formula & space group & case & method & remark & result & expt. \\
\hline
3R-ScCuO$_2$ & - & - & HSE06 hybrid DFT & - & calculated smallest direct gap 3.65 eV & optical gap = 3.88 eV (3-layer polytype, powder, UV-vis absorption spectra) \\
Ba3MnN3 & P63/m & (0001) surface & r2SCAN meta-GGA & - & vacuum work function 2.46 eV & - \\
popovite (Cu$_5$O$_{10}$As$_2$) & - & - & HSEsol & - & calculated smallest direct gap 3.26 eV; calculated density 5.40 g/cm3; energy relative to competing phases 5 meV atom⁻¹ & - \\
parascandolaite (MgKF$_3$) & - & - & r2SCAN meta-GGA & - & magnetic moment per atom 0.00 μB per atom & - \\
Pt5InSi & P4/mmm & (113) surface & DFT (PBEsol) & - & surface energy per unit area 1.85 J m⁻² & - \\
monoclinic Cu$_4$Lu$_4$Rb$_2$S$_9$ & C2/m & - & r2SCANh & - & heat of formation -1.65 eV/atom & - \\
tetragonal TaSiAs & P4/nmm & - & r2SCAN meta-GGA & - & magnetic moment per atom 0.00 μB per atom & - \\
RbAgTe & P63/mmc & - & the RPA on a second structure type (on r2SCAN's orbitals) & - & RPA relative energy of the half-Heusler phase 252 meV atom⁻¹; absolute RPA energy difference from the half-Heusler structure 252 meV atom⁻¹ & - \\
C14 Fe$_2$Zr (21$\bar{3}$0) surface & - & - & r2SCAN meta-GGA & - & surface energy per unit area 2.48 J m⁻² & - \\
rhombohedral InZnPSe & R3m & - & HSE06 hybrid DFT & - & calculated bandgap 1.76 eV & - \\
monoclinic SnAl$_4$O$_8$ & C2/m & - & the RPA on the volume (on r2SCAN's orbitals) & - & equilibrium volume V$_0$ within the random phase approximation (RPA) 10.60 Å³/atom & - \\
MnUO4 & Imma & - & the RPA on the spins' coupling (on r2SCAN+U's orbitals) & too small to rank the orders & RPA ferromagnetic stabilization energy 0.0 meV per magnetic atom & - \\
orthorhombic Fe$_4$Mn & Fmmm & - & r2SCAN meta-GGA & - & largest local moment 3.25 Bohr magnetons; μ$_{0M}$ 0.00 T; absolute DOS spin polarization at E$_F$ 0.00 %; energy change from FM to the most stable non-FM ordering -9 meV per magnetic atom & - \\
MgCoAs2O7 & C2 & - & r2SCAN+U & - & cell volume per atom 11.9 Å³/atom & - \\
spinel Cr$_2$CdS$_4$ & - & double counting: fixed, bands: pbesol, kelvin: 600 & PBEsol+DMFT at 600 K with a fixed double counting & - & magnetic-ion contribution to the states at the poorer edge of the DMFT gap (0 if there is no gap or a wide band sets it) 53 %; average long-lived magnetic moment of the Cr atoms from DMFT 3.15 Bohr magnetons & - \\
orthorhombic FeLiGeO$_4$ & Imma & - & r2SCAN+U & - & incompressibility 141 GPa & - \\